Calculated properties

DD-RSH-CAM with spin-orbit coupling gives Mg2AsN3 [Cmc21] a theoretical minimum direct energy gap less the fundamental gap with the dielectric-dependent range-separated hybrid DD-RSH-CAM of 0.07 eV. rev-vdW-DF2 predicts that rubidium tin tribromide [Pnma] has a net magnetic moment μ of 0.0 Bohr magnetons per atom. DD-r²SCANH with spin-orbit coupling predicts that MgCd3O4 [P-43m] has a theoretical band gap of 2.4 eV. r²SCAN predicts that the (310) surface of Ba5O4 [I4/m] has a surface energy of 0.3 J m⁻². G0W0 from r²SCAN (with r²SCAN's spin-orbit coupling added) predicts that rubidium metaarsenite [Pbcm] has a theoretical E_g^dir (G0W0+SOC) of 6.46 eV and a theoretical difference between the direct and fundamental band gaps (G0W0+SOC) of 0.02 eV. r²SCAN+rVV10 gives the (11-1) surface of Ag2Ga2Se3S [C2] a surface energy of 0.5 J m⁻². r²SCAN gives Cs2GeO12Te3(10-14) surface [R-3m] (remark: may be polar) a surface energy of 1.3 J m⁻². r²SCAN gives Ge2Nd2Pd5 [P4/mmm] a formation energy of -0.8 eV/atom. r²SCAN for the defects, against the other code's G0W0 band edges gives YAG (yttrium aluminium garnet) [Ia-3d] a p-type Fermi-level pinning energy relative to the G₀W₀ valence band maximum of 1.66 eV and an E_CBM(G0W0) − E_F at the n-type doping limit of 0.18 eV. r²SCAN gives Bi4Rb2Se7 [P21/m] a theoretical band gap of 1.0 eV. r²SCAN gives F48In7IrSc8 [R-3] a mass per unit volume of 3.92 g/cm3, an energy above the convex hull of competing phases of 4 meV atom⁻¹ and an energy of cohesion of 4.98 eV/atom. r²SCAN+rVV10 gives Pm4Te3Tl [Cmmm] a modulus of elasticity in shear of 32 GPa and a Young's modulus of 81 GPa. r²SCAN gives Cu2EuO4 [I41/a] a maximum on-site magnetic moment of 6.11 Bohr magnetons, a magnetization of 1.03 T, a spin polarization ratio at the Fermi energy (absolute value) of 100 % and an energetic preference for ferromagnetism over the lowest-lying alternative ordering of 11 meV per magnetic atom. HSE predicts that LuMoO4 [P-1] has a theoretical band gap of 2.2 eV. r²SCAN gives palladium monosilicide [P213] a cell volume per atom of 14 Å^3/atom. As measured, PdSi (Pnma) has a volume of 14.51 Å³/atom (diffraction). r²SCAN+rVV10 predicts that B2CS(11-20) surface [R3m] has a surface energy of 1.0 J m⁻².